ZnCl2, sheet by SCAN (remark: doubtful; without LO-TO splitting) -> top optical phonon 254 cm-1
TaMo3 (space group Pm-3n) by PBEsol -> volume 16.2 Å³/atom
wurtzite CdSe (space group P63mc) by PW91 -> elastic constant C33 75.65 GPa, elastic constant C44 12.86 GPa, Poisson's ratio (Hill average) 0.354, longitudinal speed of sound in a polycrystal 3.493 km/s, transverse speed of sound in a polycrystal 1.662 km/s, elastic Debye temperature 180.2 K; vs lab value: C33 = 84.51 GPa (single crystal, 300 K), C44 = 13.17 GPa (hexagonal, single crystal, constant electric field), Poisson's ratio = 0.37, longitudinal speed of sound = 3.86 km/s (single crystal, 300 K, piezoelectrically active mode), transverse speed of sound = 1.59 km/s, Debye temperature = 180 K
monoclinic NbW3Se5Te3 (space group Cm) by rev-vdW-DF2 -> volume 23.4 Å³/atom